Simulation summary

hexagonal InGaO3, Te_Ga center, 7.14% Te by r2SCAN -> a-axis length 3.348 angstrom, lattice constant c 12.10 angstrom, average distance from the impurity site to the 5 nearest atoms 2.093 angstrom, volume change per atom 2.155 %
InGa2Al2N5(110) surface in I4mm, 6.4 Å film by HSE06 -> E_vac − E_VBM 4.84 eV
In2F3(010) surface in C2/m, 8.6 Å film by PBEsol -> calculated VBM–CBM gap 1.28 eV
TiNbCo4Al2 in P-4m2, neutral Nb vacancy, 32-atom cell, from the pure elements by PBEsol (remark: doubtful) -> E_f 1.16 eV
Ba2CoWO6 in Fm-3m by LDA -> calculated VBM–CBM gap 0.00 eV; vs lab value: band gap 2.46 eV (powder, diffuse reflectance)
Ni3Fe in P4/mmm, (110) surface, 7.0 Å film by HSE12s (remark: doubtful) -> work function Φ 4.05 eV
scheelite strontium tungstate(101) surface in I4_1/a, 14.8 Å film by PBEsol -> surface energy 0.60 J m⁻²
Co3Si, (100) slab, about 8 Å thick, with Fe for the outermost Co by PBEsol -> average nearest-neighbour interatomic distance 2.352 angstrom, out-of-plane distance between the outermost atoms 6.401 angstrom, shortest interatomic distance between a substituted site and the remainder of the film 2.378 angstrom